When Ti6In2N (P-3m1) (at 1.5 GPa) is calculated with DFT-HSE06, the computed electronic band gap is 0.00 eV.

We ran HISS on C15 uranium dialuminide (+2% uniaxial strain along [001]) and found that its computed electronic band gap is 0.00 eV. Experimentally, unstrained UAl2 (Fd-3m) has a band gap of 0 eV (a metal, no gap).

When Hg2Cd2SeTe3 (P3m1, #156) is calculated with PBE0, the computed electronic band gap is 0.93 eV.

We ran SCAN+rVV10 on osmium(VI) fluoride (R-3, #148) and found that its computed electronic band gap is 0.00 eV.

When In2Pb (Fm-3m, #225) is calculated with rSCAN, the computed electronic band gap is 0.00 eV.

We ran DD-RSH-CAM on K2CaSnO4 (P2/m, #10) and found that its computed electronic band gap is 5.24 eV.

When Fe7Al2 (P-3m1, #164) is calculated with optB88-vdW+SOC, the computed electronic band gap is 0.00 eV.

When IrPtAg2Al4 (P4mm, #99) (+1.5% uniaxial strain along [100]) is calculated with DFT-HSE06, the computed electronic band gap is 0.00 eV.

We ran evGW@r2SCAN on Li8SnGeO8 (Amm2, #38) and found that its computed electronic band gap is 6.80 eV.

When yttrium tribromide (P63/m, #176) is calculated with DFT-HSE06, the computed electronic band gap is 4.07 eV.

We ran TM on titanium(IV) selenide (R3m, #160) (at 0.5 GPa) and found that its computed electronic band gap is 0.00 eV. Measurements on TiSe2 (1T, normal state (1x1x1), P-3m1) at ambient pressure find a band gap of 0.08 eV (300 K, ARPES).

When HfTiW2Si4 (Pmmm, #47) is calculated with optB88-vdW, the computed electronic band gap is 0.00 eV.

When Au2InGaSe2Te2 (C2, #5) is calculated with B3LYP, the computed electronic band gap is 0.46 eV.

When Zr2B3 (Cmcm, #63) (+1% uniaxial strain along [001]) is calculated with DFT-HSE06, the computed electronic band gap is 0.00 eV.

We ran r2SCAN+D3(BJ) on C4H12Sb10S8 (P-1, #2) (at 2 GPa) and found that its computed electronic band gap is 0.74 eV.

We ran DD-r2SCANH on MgZn5S4Se2 (P3m1, #156) (at 1 GPa) and found that its computed electronic band gap is 3.23 eV.

When BaSrCu2Se2F2 (P4mm, #99) is calculated with DFT-HSE06, the computed electronic band gap is 2.71 eV.

We ran LAK on LaSnSbO6 (P-31m) and found that its computed electronic band gap is 2.98 eV.

We ran HSE06+D3(BJ) on ordered SnS1.5Se0.5 (C2/m, #12) (+2% biaxial strain in the (001) plane) and found that its computed electronic band gap is 1.55 eV.

When MgPt2Al (P4/mmm, #123) (-0.5% uniaxial strain along [001]) is calculated with DFT-HSE06, the computed electronic band gap is 0.00 eV.

We ran DFT-r2SCAN on YTeS (Cm, #8) and found that its computed electronic band gap is 1.42 eV.

We ran HSE06+D3(BJ) on C6H3F3 (C2/c, #15) (at 3 GPa) and found that its computed electronic band gap is 5.42 eV.

We ran DFT-HSE06 on Hf4CP (I41md, #109) and found that its computed electronic band gap is 0.00 eV.

We ran SOGGA on CrV2WN4 (P-6m2) (-3% uniaxial strain along [0001]) and found that its computed electronic band gap is 0.00 eV.